| compound | symmetry | theory | remark | maximum zone-center phonon frequency (no LO-TO splitting) [cm-1] | observed |
|---|---|---|---|---|---|
| Ba5Sr2O9 | P-1 | DFT-r2SCAN | without LO-TO splitting | 946 | - |
| ZrMgGd2O6 | P2_1/c | DFT-r2SCAN | without LO-TO splitting | 675 | - |
| Ta2CaO6 | Pbcn | DFT-r2SCAN | without LO-TO splitting | 905 | - |
| ZrGeO4 | I41/a | DFT-r2SCAN | without LO-TO splitting | 794 | highest zone-centre phonon 802 cm⁻¹ (powder, Raman spectroscopy) |
| TaAlCaO5 | P2_1/c | DFT-r2SCAN | without LO-TO splitting | 943 | - |
| HfMgGd2O6 | Ibca | DFT-r2SCAN | without LO-TO splitting | 664 | - |
| Sm2MgHfO6 | P21/c | DFT-r2SCAN | without LO-TO splitting | 693 | - |
| ThZr2O6 | C2/m | DFT-r2SCAN | without LO-TO splitting | 719 | - |
| Ta4NiMg3Bi2La2Sr4O24 | P-1 | DFT-r2SCAN | without LO-TO splitting | 802 | - |
| TiSc2O5 | Cmc2_1 | DFT-r2SCAN | without LO-TO splitting | 746 | - |
| La6MgO20P4 | P-1 | DFT-HSE06 | without LO-TO splitting | 1135 | - |
| Sc3YO6 | P2_1/m | DFT-r2SCAN | without LO-TO splitting | 681 | - |
| Gd2ScGaO6 | P21/c | DFT-HSE06 | without LO-TO splitting | 679 | - |
| Hf3GeO8 | P-43m | DFT-r2SCAN | without LO-TO splitting | 755 | - |
| ZrTh6CeO16 | R-3m | DFT-r2SCAN | without LO-TO splitting | 627 | - |
| LaNbO4 | I41/a | DFT-r2SCAN | without LO-TO splitting | 807 | LaNbO4 (monoclinic fergusonite, C2/c): highest zone-centre phonon 803.4 cm⁻¹ (powder, 300 K, Raman spectroscopy) |